Computed values

Task: estimate the rev-vdW-DF2 result for rhombohedral GaS (space group R-3m) (+1.2% uniaxial strain along [11-20]).
Answer: V/N 22.0 A^3/atom
In the lab, unstrained GaS (P63/mmc) shows a volume of 21.57 Å³/atom (diffraction).

Task: estimate the DFT-r2SCAN result for In4Al2P3Sb2As (space group R3).
Answer: V/N 27.1 A^3/atom

Task: estimate the DFT-PBEsol result for orthorhombic Rh5Cu2 (space group Immm).
Answer: DOS near EF (about ±0.2 eV) 1.295 states/eV per atom

Q: What does RPA@PBEsol give for tetragonal TiAg (space group I41/amd) (remark: doubtful: it includes the strain energy of another functional's geometry)?
A: The formation energy from the elements is 0.16 eV/atom.
When TiAg (P4/nmm) is measured, the formation enthalpy is -3.199 kJ/mol (powder, direct synthesis calorimetry).